Relaxed structures from a DFT study of Pd on Ti's site in TiO2 (I41/amd)

They can include metastable forms and reference structures, such as a clean host or a free molecule. Learned potentials proposed many of the starting structures, and made any amorphous part.

A periodic cell (O48PdTi23, charge -2), relaxed in DD-RSH-CAM with forces of up to 0.15 eV/Å left:
72
Lattice="0 0 9.58 -7.5551 7.5551 0 -9.4438 -1.8888 4.79" pbc="T T T"
Ti -7.551 6.584 1.123
Ti -3.763 2.81 1.263
O -9.431 6.64 1.599
O -5.654 2.83 1.656
O -7.537 6.654 3.134
O -7.558 2.865 3.166
O -3.833 2.871 3.24
O -11.328 6.648 3.157
Ti -5.659 -0.948 3.583
O -9.437 0.942 3.619
Ti -9.442 2.743 3.631
Ti -5.683 2.823 3.62
Ti -9.422 6.605 3.586
O -5.704 0.927 4.042
O -1.87 0.99 4.035
O -13.215 4.71 4.024
O -5.686 4.725 4.029
O -9.424 4.804 3.953
O -9.424 -1.077 5.312
O -9.46 2.937 5.448
O -9.469 6.636 5.536
O -5.636 -0.964 5.551
O -13.191 2.817 5.586
O -5.708 2.814 5.588
Ti -9.444 4.676 5.925
Ti -5.684 0.905 6.034
Ti -1.898 0.926 5.968
Ti -13.217 4.707 5.989
Ti -5.652 4.712 5.996
O -3.793 0.93 6.41
O -15.104 4.707 6.396
O -11.338 4.735 6.415
O -7.55 4.735 6.399
Pd -9.442 0.464 6.517
O -7.485 0.74 6.576
O -11.402 0.758 6.576
O -1.887 0.915 7.915
O -9.456 4.642 7.947
O -5.647 4.69 7.949
O -13.233 4.75 7.944
O -5.601 0.984 8.007
O -9.44 1.256 8.341
Ti -7.567 4.725 8.346
Ti -3.759 0.957 8.387
Ti -15.119 4.724 8.376
Ti -11.317 4.726 8.373
Ti -11.338 0.987 8.464
Ti -7.544 0.988 8.46
O -7.554 6.509 8.728
O -7.549 -0.941 8.826
O -3.713 2.839 8.839
O -11.45 2.883 8.84
O -11.303 6.614 8.805
O -7.426 2.836 8.851
O -15.083 4.705 10.34
O -7.503 0.938 10.42
O -3.809 0.942 10.351
O -11.379 0.97 10.42
O -11.325 4.749 10.357
O -7.553 4.715 10.355
Ti -7.542 -0.958 10.766
Ti -7.561 2.85 10.8
Ti -11.299 2.858 10.802
Ti -11.314 6.615 10.775
O -9.43 -0.995 11.101
O -9.439 2.881 11.129
O -5.641 -0.963 11.198
O -13.226 2.843 11.218
O -7.529 -0.993 12.708
O -11.337 2.876 12.74
Ti -9.44 -0.849 13.069
Ti -13.214 2.814 13.176

A periodic cell (O48PdTi23, charge -3, net moment 1 μB), relaxed in DD-RSH-CAM with forces of up to 0.16 eV/Å left:
72
Lattice="0 0 9.58 -7.5551 7.5551 0 -9.4438 -1.8888 4.79" pbc="T T T"
Ti -7.549 6.601 1.13
Ti -3.8 2.832 1.252
O -5.692 2.852 1.646
O -9.441 6.604 1.601
O -7.537 6.654 3.146
O -3.88 2.831 3.246
O -7.581 2.86 3.153
O -11.334 6.645 3.162
Ti -5.66 -0.943 3.594
O -9.439 0.934 3.621
Ti -9.44 2.74 3.583
Ti -5.669 2.816 3.62
Ti -9.424 6.609 3.575
O -9.442 4.815 3.933
O -5.707 0.924 4.038
O -1.913 0.972 4.022
O -13.212 4.715 4.02
O -5.701 4.728 4.026
O -9.421 -1.113 5.411
O -9.461 2.982 5.418
O -9.443 6.638 5.534
O -5.642 -0.963 5.563
O -13.243 2.839 5.563
O -5.647 2.831 5.581
Ti -9.444 4.712 5.918
Ti -5.636 0.934 6.041
Ti -1.873 0.947 5.991
Ti -13.218 4.717 5.989
Ti -5.663 4.722 5.988
Pd -9.44 0.913 6.293
O -3.744 0.918 6.433
O -15.096 4.695 6.408
O -11.339 4.739 6.409
O -7.549 4.724 6.391
O -7.379 0.924 6.553
O -11.501 0.95 6.552
O -1.853 0.899 7.939
O -9.453 4.649 7.936
O -5.654 4.671 7.949
O -5.551 0.931 8.033
O -13.219 4.718 7.952
Ti -11.262 0.935 8.411
Ti -7.621 0.937 8.41
Ti -3.766 0.942 8.41
Ti -15.122 4.719 8.379
Ti -11.313 4.705 8.378
Ti -7.566 4.701 8.357
O -9.439 0.968 8.579
O -7.545 6.499 8.723
O -7.509 -0.963 8.817
O -11.383 2.846 8.82
O -7.498 2.797 8.818
O -3.722 2.84 8.83
O -11.279 6.593 8.818
O -15.093 4.706 10.343
O -11.341 4.725 10.346
O -7.556 4.684 10.327
O -7.448 0.92 10.432
O -3.795 0.934 10.371
O -11.432 0.954 10.431
Ti -7.552 -0.934 10.781
Ti -11.324 2.816 10.782
Ti -7.563 2.825 10.78
Ti -11.323 6.6 10.778
O -9.419 -0.984 11.127
O -9.458 2.856 11.128
O -5.641 -0.985 11.21
O -13.234 2.866 11.211
O -7.531 -0.996 12.73
O -11.347 2.863 12.731
Ti -9.437 -0.884 13.158
Ti -13.217 2.815 13.174

A periodic cell (O48PdTi23, charge -4), relaxed in DD-RSH-CAM with forces of up to 0.14 eV/Å left:
72
Lattice="0 0 9.58 -7.5551 7.5551 0 -9.4438 -1.8888 4.79" pbc="T T T"
Ti -7.561 6.662 1.134
Ti -3.767 2.788 1.247
O -5.671 2.804 1.629
O -9.457 6.625 1.597
O -7.554 2.914 3.11
O -11.353 6.678 3.146
O -3.87 2.989 3.232
O -7.559 6.655 3.16
Ti -5.673 -0.921 3.599
O -9.407 0.973 3.633
Ti -9.411 2.784 3.574
Ti -5.663 2.847 3.603
Ti -9.442 6.629 3.573
O -9.559 4.831 3.945
O -5.691 0.959 4.017
O -13.203 4.722 4.02
O -5.727 4.752 4.036
O -1.962 0.944 4.092
O -9.023 3.049 5.392
O -9.386 -1.053 5.46
O -5.658 -0.946 5.554
O -13.235 2.843 5.573
O -5.674 2.852 5.58
O -9.406 6.623 5.559
Ti -9.415 4.737 5.943
Ti -1.874 0.944 6.016
Ti -5.718 0.955 6.044
Pd -10.374 1.719 5.984
Ti -13.214 4.711 5.984
Ti -5.662 4.748 5.992
O -3.745 0.926 6.433
O -15.102 4.713 6.419
O -11.335 4.732 6.393
O -7.508 4.839 6.434
O -7.447 0.917 6.507
O -11.584 0.323 6.618
O -9.444 4.666 7.935
O -5.589 0.943 7.996
O -1.859 0.927 7.98
O -13.215 4.705 7.95
O -5.636 4.678 7.974
Ti -7.658 0.937 8.321
Ti -11.26 0.917 8.375
O -9.447 0.889 8.367
Ti -3.782 0.931 8.379
Ti -15.125 4.74 8.374
Ti -11.312 4.698 8.375
Ti -7.542 4.728 8.38
O -7.507 -0.96 8.81
O -11.346 2.847 8.831
O -7.531 2.808 8.791
O -3.713 2.834 8.829
O -7.556 6.536 8.758
O -11.282 6.582 8.785
O -3.94 0.889 10.315
O -15.072 4.726 10.343
O -11.356 4.732 10.338
O -7.525 4.695 10.329
O -7.503 0.929 10.411
O -11.376 0.955 10.42
Ti -7.583 -0.91 10.779
Ti -11.31 2.808 10.774
Ti -7.541 2.822 10.751
Ti -11.358 6.609 10.768
O -9.421 -0.981 11.15
O -9.445 2.886 11.131
O -5.669 -0.993 11.215
O -13.226 2.855 11.214
O -7.537 -0.969 12.749
O -11.337 2.866 12.726
Ti -9.43 -0.829 13.233
Ti -13.196 2.815 13.181

A periodic cell (O48PdTi23, charge -3, net moment 1 μB), relaxed in DD-RSH-CAM with forces of up to 0.17 eV/Å left:
72
Lattice="0 0 9.58 -7.5551 7.5551 0 -9.4438 -1.8888 4.79" pbc="T T T"
Ti -7.556 6.655 1.138
Ti -3.833 2.774 1.24
O -5.686 2.791 1.628
O -9.462 6.631 1.596
O -7.556 2.9 3.095
O -11.359 6.675 3.146
O -7.556 6.657 3.15
O -3.896 2.957 3.256
Ti -9.388 2.823 3.546
Ti -5.682 -0.926 3.608
Ti -5.682 2.839 3.632
Ti -9.445 6.628 3.554
O -9.463 1.004 3.731
O -9.544 4.845 3.93
O -5.702 0.948 4.035
O -13.222 4.709 4.034
O -5.733 4.751 4.043
O -1.955 0.947 4.1
O -8.973 3.096 5.363
O -9.388 -1.05 5.482
O -5.634 -0.964 5.566
O -13.169 2.805 5.589
O -5.683 2.853 5.589
O -9.405 6.633 5.563
Ti -5.708 0.947 6.048
Ti -1.869 0.943 6.048
Pd -10.149 1.627 5.998
Ti -13.206 4.706 5.989
Ti -9.388 4.781 5.952
Ti -5.657 4.758 5.994
O -3.747 0.924 6.445
O -15.087 4.687 6.411
O -11.304 4.68 6.39
O -7.494 4.874 6.44
O -7.448 0.901 6.494
O -11.604 0.427 6.622
O -13.207 4.723 7.946
O -9.432 4.665 7.932
O -5.607 0.936 8.004
O -1.861 0.925 7.996
O -5.63 4.673 7.982
O -9.503 0.964 8.242
Ti -7.672 0.934 8.3
Ti -11.325 0.887 8.432
Ti -3.795 0.918 8.383
Ti -15.127 4.741 8.37
Ti -11.307 4.694 8.372
Ti -7.53 4.739 8.385
O -7.554 -0.95 8.799
O -11.368 2.835 8.82
O -7.536 2.806 8.775
O -3.717 2.822 8.839
O -11.281 6.576 8.787
O -7.548 6.551 8.762
O -3.944 0.883 10.326
O -15.062 4.737 10.337
O -11.354 4.723 10.338
O -7.529 4.692 10.324
O -7.534 0.929 10.384
O -11.38 0.951 10.429
Ti -7.553 2.815 10.722
Ti -7.586 -0.91 10.78
Ti -11.325 2.826 10.78
Ti -11.367 6.603 10.774
O -9.447 2.882 11.126
O -9.427 -0.964 11.175
O -5.68 -0.994 11.223
O -13.221 2.853 11.22
O -11.331 2.875 12.738
O -7.547 -0.94 12.759
Ti -13.195 2.807 13.187
Ti -9.431 -0.826 13.254

A periodic cell (O48PdTi23, charge +4, net moment 2 μB), relaxed in DD-RSH-CAM with forces of up to 0.14 eV/Å left:
72
Lattice="0 0 9.58 -7.5551 7.5551 0 -9.4438 -1.8888 4.79" pbc="T T T"
Ti -3.847 2.887 1.118
Ti -7.548 6.526 1.249
O -5.701 2.842 1.617
O -9.467 6.553 1.629
O -7.614 2.766 3.175
O -3.841 2.857 3.161
O -7.566 6.599 3.151
O -11.332 6.704 3.182
Ti -9.479 3.061 3.443
Ti -9.464 6.696 3.547
Ti -5.663 -0.959 3.594
Ti -5.754 2.842 3.608
O -5.674 0.947 4.018
O -1.847 0.989 3.989
O -13.203 4.716 4
O -5.711 4.718 4.006
O -9.427 0.994 4.088
O -9.478 4.745 4.075
O -5.632 -0.958 5.546
O -13.253 2.845 5.535
O -5.64 2.838 5.544
O -9.452 -1.001 5.551
O -9.432 6.675 5.567
O -9.433 2.841 5.788
Ti -5.603 0.934 5.914
Pd -9.434 0.882 6.019
Ti -1.845 0.977 6.004
Ti -13.261 4.734 5.968
Ti -5.668 4.721 5.961
Ti -9.411 4.941 6.088
O -7.5 0.917 6.421
O -3.739 0.941 6.419
O -11.385 0.957 6.418
O -15.105 4.706 6.414
O -11.314 4.699 6.42
O -7.567 4.679 6.398
O -9.441 0.865 7.938
O -5.665 4.686 7.931
O -5.604 0.914 7.955
O -1.844 0.979 7.97
O -13.217 4.721 7.955
O -9.434 4.797 7.978
Ti -11.553 0.97 8.349
Ti -11.359 4.734 8.288
Ti -7.331 0.886 8.396
Ti -3.698 0.933 8.364
Ti -7.53 4.632 8.379
Ti -15.109 4.709 8.376
O -7.573 -0.947 8.793
O -11.31 2.843 8.834
O -7.594 2.783 8.785
O -3.792 2.827 8.798
O -7.517 6.562 8.795
O -11.311 6.582 8.85
O -11.355 0.933 10.344
O -7.531 0.932 10.345
O -3.788 0.975 10.348
O -15.116 4.717 10.339
O -7.533 4.692 10.332
O -11.372 4.722 10.503
Ti -7.534 2.79 10.747
Ti -7.547 -0.971 10.773
Ti -11.375 2.698 10.798
Ti -11.354 6.769 10.81
O -9.427 -0.966 11.214
O -5.658 -0.997 11.194
O -13.202 2.893 11.185
O -9.474 2.974 11.18
O -7.555 -0.911 12.755
O -11.312 2.715 12.776
Ti -9.395 -1.152 13.157
Ti -13.25 2.854 13.164

A periodic cell (O48PdTi23, charge +4, net moment 2 μB), relaxed in DD-RSH-CAM with forces of up to 0.13 eV/Å left:
72
Lattice="0 0 9.58 -7.5551 7.5551 0 -9.4438 -1.8888 4.79" pbc="T T T"
Ti -3.875 2.866 1.135
Ti -7.547 6.372 1.309
O -5.705 2.843 1.632
O -9.422 6.66 1.615
O -7.605 2.749 3.187
O -3.823 2.858 3.169
O -7.561 6.503 3.192
O -11.315 6.625 3.159
Ti -5.635 -0.96 3.587
Ti -5.75 2.842 3.601
Ti -9.509 3.044 3.571
Ti -9.455 6.695 3.583
O -5.561 0.95 3.993
O -1.807 0.993 3.998
O -13.208 4.738 4.016
O -5.685 4.704 4.027
O -9.469 4.767 4.017
O -9.52 0.89 4.063
O -9.485 2.884 5.545
O -5.708 -0.914 5.558
O -5.712 2.81 5.57
O -13.278 2.857 5.555
O -9.451 6.649 5.552
O -9.471 -0.959 5.777
Ti -5.427 0.935 5.877
Ti -1.834 0.991 5.947
Pd -9.505 1.005 5.989
Ti -13.227 4.727 5.988
Ti -5.663 4.698 5.994
Ti -9.476 4.82 6.05
O -7.541 0.977 6.198
O -11.384 0.982 6.431
O -3.693 0.95 6.398
O -7.562 4.741 6.431
O -15.141 4.764 6.418
O -11.356 4.779 6.42
O -5.63 0.931 7.901
O -9.39 1.02 7.912
O -1.832 0.997 7.986
O -13.238 4.708 7.957
O -9.452 4.734 7.951
O -5.678 4.694 7.96
Ti -7.553 4.638 8.337
Ti -3.695 0.945 8.428
Ti -11.544 1.01 8.404
Ti -15.096 4.689 8.387
Ti -11.358 4.745 8.382
Ti -7.318 0.914 8.521
O -7.595 -0.934 8.792
O -11.313 2.838 8.798
O -7.606 2.776 8.779
O -3.79 2.84 8.814
O -11.306 6.622 8.806
O -7.545 6.574 8.863
O -11.347 0.96 10.34
O -3.799 0.952 10.334
O -15.078 4.711 10.349
O -11.334 4.728 10.348
O -7.466 0.915 10.36
O -7.563 4.638 10.367
Ti -7.477 -1.025 10.778
Ti -7.601 2.777 10.817
Ti -11.356 2.859 10.778
Ti -11.309 6.607 10.77
O -9.415 -1.037 11.194
O -5.655 -0.974 11.208
O -13.228 2.835 11.209
O -9.46 2.85 11.215
O -7.567 -0.906 12.763
O -11.337 2.811 12.758
Ti -9.415 -1.182 13.034
Ti -13.242 2.861 13.173

A periodic cell (O48PdTi23, charge +3, atomic moments summing to 0.9 μB), relaxed in r2SCAN with forces of up to 0.14 eV/Å left:
72
Lattice="0 0 9.58 -7.5551 7.5551 0 -9.4438 -1.8888 4.79" pbc="T T T"
Ti -3.844 2.851 1.148
Ti -7.557 6.557 1.265
O -5.696 2.867 1.614
O -9.456 6.609 1.61
O -7.586 2.726 3.203
O -3.794 2.864 3.189
O -11.325 6.625 3.199
O -7.56 6.57 3.186
Ti -5.653 -0.95 3.591
Ti -5.725 2.833 3.592
Ti -9.484 2.989 3.595
Ti -9.459 6.674 3.589
O -9.479 0.953 4.037
O -5.549 0.952 3.982
O -1.78 0.983 3.974
O -13.209 4.732 3.997
O -5.695 4.704 4.015
O -9.437 4.758 4.004
O -9.435 -0.991 5.579
O -5.755 -0.925 5.592
O -13.23 2.847 5.576
O -5.741 2.821 5.598
O -9.483 2.896 5.576
O -9.44 6.655 5.576
Ti -5.486 0.942 5.913
Pd -9.457 0.957 5.978
Ti -1.807 0.992 5.972
Ti -13.233 4.717 5.994
Ti -5.677 4.717 6
Ti -9.461 4.806 6.048
O -7.537 0.952 6.201
O -11.367 0.944 6.392
O -3.715 0.951 6.381
O -15.112 4.696 6.412
O -11.356 4.796 6.399
O -7.559 4.753 6.41
O -9.383 0.947 7.909
O -5.656 0.934 7.923
O -1.858 1.013 7.999
O -13.228 4.705 7.997
O -5.674 4.684 7.99
O -9.449 4.752 7.976
Ti -3.724 0.939 8.414
Ti -11.461 0.987 8.37
Ti -15.103 4.684 8.382
Ti -11.349 4.746 8.383
Ti -7.554 4.676 8.371
Ti -7.404 0.908 8.482
O -7.622 -0.949 8.761
O -11.249 2.837 8.763
O -7.641 2.802 8.759
O -3.8 2.834 8.793
O -11.31 6.622 8.787
O -7.538 6.582 8.788
O -11.343 0.966 10.35
O -7.476 0.935 10.361
O -3.814 0.945 10.364
O -15.103 4.725 10.379
O -11.362 4.721 10.366
O -7.566 4.694 10.372
Ti -7.532 -0.985 10.794
Ti -11.347 2.843 10.769
Ti -7.598 2.838 10.789
Ti -11.328 6.601 10.783
O -5.671 -0.97 11.199
O -9.419 -0.931 11.201
O -13.23 2.833 11.187
O -9.459 2.851 11.194
O -7.555 -0.865 12.786
O -11.333 2.777 12.778
Ti -9.421 -1.087 13.188
Ti -13.24 2.849 13.171

A periodic cell (O48PdTi23, charge +4, net moment 2 μB), relaxed in DD-RSH-CAM with forces of up to 0.23 eV/Å left:
72
Lattice="0 0 9.58 -7.5551 7.5551 0 -9.4438 -1.8888 4.79" pbc="T T T"
Ti -4.032 2.85 1.102
Ti -7.525 6.331 1.242
O -5.769 2.852 1.602
O -9.397 6.676 1.612
O -3.852 2.841 3.127
O -11.302 6.632 3.142
O -7.624 2.792 3.16
O -7.537 6.571 3.172
Ti -5.618 -0.986 3.57
Ti -5.774 2.809 3.628
Ti -9.538 2.959 3.618
Ti -9.417 6.671 3.555
O -5.607 0.923 3.985
O -1.8 1.016 3.972
O -13.241 4.707 4.013
O -5.691 4.678 4.045
O -9.454 4.769 3.975
O -9.48 0.92 4.135
O -5.641 -0.971 5.534
O -9.616 2.979 5.524
O -9.419 6.669 5.529
O -13.183 2.807 5.555
O -5.77 2.767 5.566
Ti -5.437 0.879 5.886
Ti -1.82 0.95 5.956
Pd -9.493 1.093 6.043
Ti -13.22 4.698 5.99
Ti -5.703 4.681 5.994
Ti -9.493 4.823 6.005
O -8.495 -0.553 6.118
O -7.667 0.522 6.249
O -11.402 0.987 6.272
O -3.722 0.917 6.359
O -15.096 4.582 6.428
O -7.59 4.685 6.406
O -11.353 4.795 6.433
O -5.693 0.921 7.848
O -1.887 1.007 7.919
O -9.463 1.054 8.002
O -13.229 4.722 7.967
O -5.736 4.74 7.974
O -9.447 4.798 7.953
Ti -7.597 4.531 8.31
Ti -3.691 0.955 8.389
Ti -15.104 4.653 8.377
Ti -11.364 4.773 8.375
Ti -7.369 0.841 8.519
Ti -11.592 1.007 8.533
O -7.66 2.75 8.722
O -7.57 -0.977 8.807
O -11.335 2.849 8.786
O -3.913 2.83 8.77
O -11.335 6.644 8.806
O -7.553 6.962 9.106
O -7.457 0.913 10.35
O -3.743 0.978 10.332
O -7.627 4.621 10.293
O -11.474 0.971 10.359
O -15.128 4.686 10.364
O -11.31 4.739 10.352
Ti -7.454 -1.065 10.79
Ti -7.683 2.746 10.821
Ti -11.393 2.907 10.792
Ti -11.281 6.626 10.77
O -5.626 -0.986 11.171
O -9.415 -0.891 11.197
O -13.273 2.837 11.207
O -9.501 2.774 11.196
O -7.51 -0.924 12.706
O -11.377 2.854 12.732
Ti -9.38 -0.853 13.055
Ti -13.271 2.855 13.155

A periodic cell (O48PdTi23, charge +3, atomic moments summing to 0.9 μB), relaxed in r2SCAN with forces of up to 0.24 eV/Å left:
72
Lattice="0 0 9.58 -7.5551 7.5551 0 -9.4438 -1.8888 4.79" pbc="T T T"
Ti -3.85 2.846 1.139
Ti -7.559 6.557 1.257
O -5.698 2.862 1.601
O -9.456 6.603 1.611
O -7.589 2.758 3.202
O -3.798 2.852 3.168
O -11.327 6.628 3.2
O -7.56 6.571 3.192
Ti -5.652 -0.951 3.587
Ti -5.721 2.838 3.586
Ti -9.479 2.984 3.593
Ti -9.454 6.665 3.586
O -9.461 0.951 4.045
O -5.583 0.952 3.974
O -1.789 0.985 3.976
O -13.212 4.73 3.995
O -5.683 4.707 4.011
O -9.44 4.763 4.016
O -9.447 -0.989 5.582
O -5.73 -0.927 5.589
O -13.228 2.842 5.577
O -5.718 2.823 5.588
O -9.485 2.892 5.58
O -9.44 6.654 5.58
Ti -5.495 0.942 5.906
Pd -9.441 0.955 5.994
Ti -1.815 0.985 5.976
Ti -13.232 4.715 5.996
Ti -5.676 4.723 5.997
Ti -9.459 4.799 6.045
O -7.526 0.953 6.263
O -11.357 0.944 6.377
O -3.714 0.953 6.386
O -15.111 4.697 6.409
O -11.352 4.79 6.401
O -7.557 4.751 6.405
O -9.408 0.949 7.918
O -5.643 0.933 7.923
O -1.854 0.995 7.999
O -13.228 4.708 7.995
O -5.675 4.689 7.988
O -9.45 4.753 7.983
Ti -3.723 0.942 8.408
Ti -11.464 0.979 8.383
Ti -15.105 4.691 8.379
Ti -11.348 4.748 8.383
Ti -7.558 4.685 8.369
Ti -7.396 0.918 8.466
O -7.612 -0.94 8.757
O -11.257 2.833 8.764
O -7.625 2.799 8.76
O -3.798 2.833 8.78
O -11.315 6.623 8.789
O -7.536 6.576 8.801
O -11.36 0.962 10.348
O -7.497 0.936 10.361
O -3.803 0.946 10.367
O -15.111 4.728 10.375
O -11.359 4.719 10.367
O -7.575 4.694 10.371
Ti -7.537 -0.976 10.789
Ti -11.348 2.844 10.772
Ti -7.599 2.831 10.784
Ti -11.329 6.605 10.781
O -5.671 -0.956 11.194
O -9.419 -0.92 11.206
O -13.229 2.838 11.188
O -9.461 2.842 11.198
O -7.56 -0.889 12.789
O -11.33 2.782 12.785
Ti -9.423 -1.085 13.183
Ti -13.243 2.849 13.172

A periodic cell (O48PdTi23, charge +1, atomic moments summing to 0.9 μB), relaxed in r2SCAN with forces of up to 0.21 eV/Å left:
72
Lattice="0 0 9.58 -7.5551 7.5551 0 -9.4438 -1.8888 4.79" pbc="T T T"
Ti -3.815 2.829 1.155
Ti -7.551 6.564 1.243
O -5.676 2.833 1.598
O -9.453 6.598 1.612
O -7.551 2.776 3.202
O -3.754 2.835 3.155
O -11.331 6.612 3.184
O -7.553 6.595 3.188
Ti -5.654 -0.954 3.593
Ti -5.653 2.837 3.588
Ti -9.439 2.966 3.582
Ti -9.454 6.661 3.587
O -9.429 0.94 4.015
O -5.626 0.943 3.986
O -1.875 0.953 4
O -13.205 4.715 3.98
O -5.664 4.714 3.992
O -9.435 4.753 4
O -9.442 -1.007 5.563
O -5.655 -0.955 5.565
O -13.234 2.835 5.566
O -5.634 2.84 5.567
O -9.438 2.886 5.566
O -9.436 6.631 5.587
Pd -9.438 0.94 5.934
Ti -5.621 0.941 5.942
Ti -1.867 0.969 5.987
Ti -13.214 4.716 5.981
Ti -5.654 4.72 5.985
Ti -9.441 4.761 6.032
O -11.358 0.943 6.356
O -7.516 0.945 6.357
O -3.759 0.948 6.387
O -15.1 4.706 6.403
O -11.332 4.741 6.399
O -7.539 4.734 6.403
O -9.434 0.932 7.914
O -5.668 0.924 7.947
O -1.873 0.975 7.993
O -13.212 4.706 7.977
O -9.43 4.715 7.977
O -5.651 4.697 7.974
Ti -7.525 0.917 8.356
Ti -3.772 0.931 8.376
Ti -11.341 0.963 8.353
Ti -15.092 4.71 8.378
Ti -11.337 4.721 8.382
Ti -7.531 4.662 8.377
O -7.543 -0.962 8.785
O -11.308 2.836 8.785
O -7.544 2.812 8.787
O -3.788 2.823 8.776
O -11.308 6.606 8.78
O -7.538 6.567 8.785
O -7.583 0.933 10.342
O -11.309 0.953 10.345
O -3.805 0.934 10.356
O -15.105 4.721 10.373
O -11.342 4.718 10.369
O -7.556 4.697 10.377
Ti -7.543 -0.954 10.766
Ti -11.329 2.832 10.769
Ti -7.568 2.802 10.778
Ti -11.334 6.607 10.771
O -9.436 -0.964 11.189
O -5.673 -0.949 11.184
O -13.203 2.844 11.187
O -9.441 2.862 11.19
O -7.559 -0.909 12.782
O -11.309 2.776 12.783
Ti -9.432 -1.089 13.156
Ti -13.216 2.832 13.169
